DFT results

scandium monosulfide [P6$_{3}$/mmc, No. 194], (11-20)-oriented surface, 7.2 Å slab by DFT-PBEsol → calculated band gap 0.00 eV [experimental value: bulk ScS (Fm-3m): band gap = 0 eV (metallic, no gap)]
FeIr$_{4}$Zn [P4/mmm, No. 123] by DFT-r2SCAN (remark: not the ground state; doubtful) → lowest optical phonon at the zone centre (negative if imaginary) 48.05 cm⁻¹
Ti$_{2}$Au$_{2}$C [R-3m, No. 166], (10-11)-oriented surface, 7.9 Å slab by DFT-PBEsol (remark: doubtful) → density of states within about 0.2 eV of the Fermi level 0.668 states/eV per atom
V$_{9}$Cu [Cmmm, No. 65], (010)-oriented surface, 5.9 Å slab by HSE03 (remark: doubtful: it includes the strain energy of another functional's geometry) → surface energy 2.61 J/m²
BaCuAs [P213], neutral O interstitial, 24-atom cell by DFT-r2SCAN → largest shift of a host atom 0.222 Å
Ir$_{2}$ZnAl [Fm-3m, No. 225], (110)-oriented surface, 10.6 Å slab by DFT-r2SCAN (remark: doubtful) → density of states within about 0.2 eV of the Fermi level 0.440 states/eV per atom
TaW$_{7}$ [Pm-3, No. 200], $\mathrm{Zr_{Ta}}$, substituted fraction x = 1/8 by DFT-r2SCAN → lattice constant a 5.085 Å, mean distance from the doped site to its 12 nearest neighbours 2.875 Å, change in volume per atom 0.291 %
Pd$_{5}$AuIn$_{2}$ [I4/mmm, No. 139], neutral $\mathrm{Vac_{Pd}}$ (next to 4 In and 8 Pd), 32-atom simulation cell, with respect to the elemental phases by PET-OMAD-S (machine-learned potential) → formation energy 1.39 eV
Zn$_{3}$In$_{2}$Ge$_{3}$N$_{8}$ [Pm, No. 6], $\mathrm{As_{N}}$ (site 2 of 8), substituted fraction x = 1/16 by DFT-r2SCAN → calculated widest gap near the Fermi level 0.412 eV, calculated gap between filled and empty levels 0.412 eV
BaScSi [P4/nmm, No. 129], (100)-oriented surface, 4.8 Å slab by DFT-r2SCAN → mean distance to the nearest neighbour 2.865 Å, distance between the film's outermost nuclei 3.381 Å, shortest distance between two atoms 2.639 Å
Pd$_{2}$Cu$_{2}$Sn [C2/m, No. 12], (100)-oriented surface, 12.6 Å slab by DFT-PBEsol → surface energy 1.29 J/m²
Hf5CuZn4 [P4/mmm], (110) surface, 9.2 Å film by DFT-PBEsol → work function 4.33 eV